First-principles data

1. cubic BiP7 [P213]: HSE06 computed band gap 2.08 eV
2. tetragonal GeS2 [I-42d]: HSE06 computed band gap 3.57 eV [measured: GeS2 (amorphous): optical gap = 3.07 eV]
3. monoclinic Cd2Zn2Te3Se [C2]: an optimally tuned hybrid with spin-orbit coupling computed band gap 1.94 eV
4. orthorhombic Ca2PdO3 [Immm]: HSE06 computed band gap 2.00 eV
5. tetragonal DyNbO4 [I41/a]: HSE06 (remark: 4f levels left out) computed band gap 5.45 eV [measured: DyNbO4 (monoclinic fergusonite, C2/c): band gap = 4.93 eV (powder, UV-vis diffuse reflectance)]
6. LuScAl2O6 [Pmc21]: r2SCAN computed band gap 5.00 eV
7. ScAlO3 [P63cm]: HSE06 computed band gap 6.36 eV
8. tetragonal Ti2Co2SnTe [I-42d]: DD-r2SCANH with spin-orbit coupling computed band gap 1.31 eV
9. La2AsO2 [P-3m1]: r2SCAN computed band gap 0.00 eV
10. trigonal La2WO6 [P321]: r2SCAN+U computed band gap 3.72 eV
11. tetragonal Au4Si5O12 [I-4]: HSE06 computed band gap 4.05 eV
12. hexagonal Zr5In2B8 [P-6m2]: PBEsol computed band gap 0.00 eV
13. tetragonal CuIn3P2Te2 [P-4m2]: HSE06 computed band gap 0.81 eV
14. orthorhombic PbO2 [Pbca]: HSE06 computed band gap 0.00 eV [measured: PbO2 (β, P42/mnm): optical gap = 1.7 eV]
15. monoclinic GeSbO3(AsO4) [P21]: G0W0 with spin-orbit coupling computed band gap 5.23 eV
16. tetragonal V8Ru3Pd [P4/mmm]: r2SCAN computed band gap 0.00 eV
17. phenakite (Be2SiO4): HSE06 computed band gap 7.89 eV [measured: band gap = 8.5 eV (single crystal, 300 K, estimate from VUV reflection and luminescence excitation spectra)]
18. orthorhombic NaBeB3O6 [C2221]: HSE06 computed band gap 6.54 eV
19. hexagonal BaGd3YSi3O13 [P63]: HSE06 computed band gap 6.39 eV
20. triclinic Pb7SnTe8 [P-1]: r2SCAN+rVV10 computed band gap 0.81 eV
21. CsAs2S3 [Imm2]: HSE06 computed band gap 2.54 eV
22. monoclinic AsSeCl [P21/c]: evGW0 computed band gap 3.08 eV
23. orthorhombic Ag2S [P212121]: HSE06 computed band gap 0.75 eV [measured: Ag2S (P21/c): band gap = 0.9 eV (300 K)]
24. RbNaAgSbSe4 [I-4]: HSE06 computed band gap 1.71 eV
25. orthorhombic RbKBeSiSe4 [F222]: HSE06 computed band gap 3.56 eV
26. hexagonal GaHf2GeTe2 [P63/mmc]: r2SCAN+rVV10 computed band gap 0.00 eV
27. tetragonal MgPdTeO6 [P42nm]: r2SCAN computed band gap 0.84 eV
28. orthorhombic SrGe [Pnma]: HSE06 computed band gap 0.00 eV
29. triclinic Sn2ClF5 [P1]: HSE06 computed band gap 4.55 eV
30. rhombohedral Mg3MoO6 [R3]: HSE06 computed band gap 3.85 eV
31. trigonal SrNiTeO6 [P312]: DD-RSH-CAM with spin-orbit coupling computed band gap 4.79 eV
32. Ti2Ge2N [R-3m]: r2SCAN computed band gap 0.00 eV